First-principles data

An ultrathin sheet of lanthanum lead iodide (La2PbI2) in R-3m, rhombohedral (1L) was studied in r2SCAN+D3(BJ), where its ΔE_f equals -1.49 eV per atom.

Cu4Ag4Al intermetallic in Cm, monoclinic was studied in r2SCAN+D3(BJ)-ATM+SOC (remark: doubtful: it includes the strain energy of another functional's geometry), where its ΔE_f equals 0.06 eV per atom.

Sn6CuAg5 intermetallic in R-3, rhombohedral was studied in AM05 (remark: doubtful: it includes the strain energy of another functional's geometry), where its ΔE_f equals 0.01 eV per atom.

Within PET-MAD-S 1.6 (machine-learned potential), ZrTa5Nb4 intermetallic in P4/mmm, tetragonal is found to have a ΔE_f of 0.02 eV per atom.

Within HSE06+D3(BJ), an ultrathin sheet of gallium tin telluride (GaSnTe) in R-3m, rhombohedral (1L) (remark: doubtful: it includes the strain energy of another functional's geometry) is found to have a ΔE_f of -0.11 eV per atom.

Ba4Mg5La in P4/mmm was studied in DFT-r2SCAN, where its ΔE_f equals -0.05 eV per atom.

Within MACE-MPA-0 (machine-learned potential), YScIrNi in F-43m is found to have a ΔE_f of -0.67 eV per atom.

Within r2SCAN+SOC, SrMg6In2 in P4/mmm (remark: doubtful: it includes the strain energy of another functional's geometry) is found to have a ΔE_f of -0.20 eV per atom.

Zr3C2O in C2/m, monoclinic was studied in SevenNet-0 (machine-learned potential), where its ΔE_f equals -1.52 eV per atom.

Within PET-OMat-S (machine-learned potential), Au2Cu3In intermetallic in P-62m, hexagonal is found to have a ΔE_f of -0.01 eV per atom.

Within PET-OMAD-S (machine-learned potential), indium gold antimonide (InAu2Sb) in R-3m, rhombohedral is found to have a ΔE_f of -0.04 eV per atom.

Within DFT-PBEsol, ScNi5Ga7 intermetallic in Imm2, orthorhombic is found to have a ΔE_f of -0.49 eV per atom.

HfSn4S9Se in Cm, monoclinic was studied in r2SCAN+D3(BJ)-ATM, where its ΔE_f equals -0.80 eV per atom.

ScZr2Al intermetallic in P4/mmm, tetragonal was studied in DFT-r2SCAN, where its ΔE_f equals -0.29 eV per atom.

Ta6V7 in R-3m was studied in PET-OMat-S (machine-learned potential), where its ΔE_f equals -0.08 eV per atom.

PtF4 in I41md was studied in DFT (LDA), where its ΔE_f equals -1.47 eV per atom. Experimentally, PtF4 (Fdd2) has a formation enthalpy of -681.2 kJ/mol (at 298 K, by solution calorimetry).